First-principles data

compound  symmetry  case  functional  remark  result  measured
cubic NbCoNiAl  F4̄3m  (001) biaxial strain, ε = -1%  SevenNet-l3i5 (machine-learned potential)  -  E_strain -0.167 meV/atom; average in-plane stress (σ_xx + σ_yy)/2 (tensile > 0) 0.235 GPa  -
rhombohedral GdPtAl₄Ge₂  R3̄m  -  SevenNet-l3i5 (machine-learned potential)  -  modulus of rigidity (Hill average) 25.93 GPa; Hill-averaged Young's modulus 71.07 GPa; second-order elastic constant C11 129.6 GPa; second-order elastic constant C12 77.51 GPa; second-order elastic constant C13 71.50 GPa; second-order elastic constant C33 123.0 GPa  -
monoclinic K₂PbSnGeS₄  Cm  -  MS2  -  computed smallest direct gap 1.208 eV  -
tetragonal Ti₆ZnSn  P4/mmm  uniaxially strained by -2% along [001]  DFT-PBEsol  -  average volume per atom 16.4 Å³ per atom  -
orthorhombic MoPt₂  Immm  12 GPa  MEAM (force field)  -  average volume per atom 14.3 Å³ per atom  MoPt2 (Immm) at ambient pressure: volume 14.77 Å³/atom (diffraction)
rhombohedral TlVF₆  R3̄  -  DFT (r2SCAN)  -  compression modulus 13 GPa  -
rhombohedral Ca₂PtNi₃  R3̄m  -  DFT (r2SCAN)  -  near-Fermi-level density of states (DOS, window half-width ≈ 0.2 eV) 0.848 states/eV per atom; modulus of rigidity (Hill average) 50.45 GPa; Hill-averaged Young's modulus 132.0 GPa; second-order elastic constant C11 178.8 GPa; second-order elastic constant C12 76.46 GPa; second-order elastic constant C13 82.58 GPa  -
orthorhombic K₂MnSe₂  Ibam  -  DFT-PBEsol  not the ground state  net magnetic moment μ 1.00 μB per atom  -
hexagonal GeHBr₃  P6₃  -  rVV10  -  average volume per atom 29.0 Å³ per atom  -
tetragonal Sc₃CuO  P4/mbm  -  r²SCAN-L  -  reflectance at 589 nm 47.26 %; RI at 589 nm 2.412; k at 589 nm 2.579; RI at 193 nm 1.001; k at 193 nm 1.679  -
tetragonal AuCuBi₂O₂S₂  P4̄m2  -  r²SCAN+D3(BJ)  -  CBM effective mass 0.30 m0  -
hexagonal Hg₃S₂Se  P6₃mc  2 GPa  DFT (r2SCAN)  -  lattice parameter a 4.207 Å; c-axis length 20.70 Å; mass density 7.799 g/cm^3; mean nearest-neighbor separation 2.562 Å; avg. NN distance at the Hg site (4 neighbors) 2.581 Å  -
Co2Ag3  R-3m  -  SevenNet-l3i5 (machine-learned potential)  -  compression modulus 145 GPa  -
hexagonal TaWGe  P6̄2m  -  DFT (LDA)  -  near-Fermi-level density of states (DOS, window half-width ≈ 0.2 eV) 0.345 states/eV per atom  -
Ba2RuZnN  P4/mmm  -  DFT-PBEsol  -  average volume per atom 24.1 Å³ per atom  -
trigonal In₃GaN₃Sb  P3m1  keeping the In₃AlN₃Sb lattice  hybrid DFT (HSE06)  -  near-Fermi-level density of states (DOS, window half-width ≈ 0.2 eV) 0.134 states/eV per atom  -
hexagonal ordered In₀.₂₅Al₀.₇₅S  P6₃mc  -  HSE06+D3(BJ)  -  strong-absorption onset (α = 10 μm⁻¹) 3.510 eV; reflectance at 589 nm 18.95 %; RI at 589 nm 2.542; k at 589 nm 0.000; RI at 193 nm 2.628; k at 193 nm 1.741  -
cubic CsGaCl₃  Pm3̄m  initial structure: P1  SevenNet-0 (machine-learned potential)  -  modulus of rigidity (Hill average) 13.72 GPa; Hill-averaged Young's modulus 35.20 GPa; second-order elastic constant C11 44.20 GPa; second-order elastic constant C12 18.42 GPa; second-order elastic constant C44 14.30 GPa; ΔE (vs. Pm3̄m phase) 0.00 meV/atom  -
orthorhombic Sr₂Cu₂SnGe₃  Amm2  -  PET-OMAD-S (machine-learned potential)  -  formation energy per atom -0.45 eV/atom  -
tetragonal TiPd  P4/nmm  -  MN15-L  -  near-Fermi-level density of states (DOS, window half-width ≈ 0.2 eV) 0.885 states/eV per atom; ⟨v_F⟩ 2.779 10⁵ m/s  -
ScHOSe  Cmc21  -  r²SCAN0  -  computed smallest direct gap 4.472 eV  -
Mo3GaC2  P63/mmc  on the lattice of Nb3GaC2  hybrid DFT (HSE06)  -  computed bandgap energy 0.00 eV  -
monoclinic MoMnSe₄  C2/m  -  r²SCAN+rVV10  -  computed bandgap energy 0.00 eV  -
orthorhombic Zn₃HgS₃Se  Amm2  -  PBEsol+U  -  average volume per atom 21.1 Å³ per atom  -